Si2N2O (Cmc21), -2% uniaxial strain along [100] / LDA / lattice parameter a 8.709 angstrom / b-axis lattice constant 5.527 angstrom / lattice constant c 4.856 angstrom / mass density 2.847 g/cm3 / mean nearest-neighbour (NN) spacing 1.657 angstrom / shortest Si–X distance (X in the first shell) 1.618 angstrom [lab value: Si2N2O (Cmc21): a = 8.871, b = 5.491, c = 4.85 Å (diffraction, on the paper's own axes); unstrained Si2N2O (sinoite, Cmc21): density = 2.84 g/cm³ (calculated from X-ray cell)]
HfSiC₂ (#156), -2% axial strain in the [0001] direction / AM05 (remark: doubtful) / hole conductivity effective mass (directional harmonic mean) 2.630 m_0
CuSbI4 (P2/m) / LDA (remark: without LO-TO splitting) / highest phonon wavenumber at q = 0 (without LO–TO splitting) 167 cm⁻¹
Ta₄Al₃C₆ (#194) / MACE-MPA-0 (machine-learned potential) / lowest optical-branch frequency at the BZ center (negative for an imaginary mode) 29.43 cm⁻¹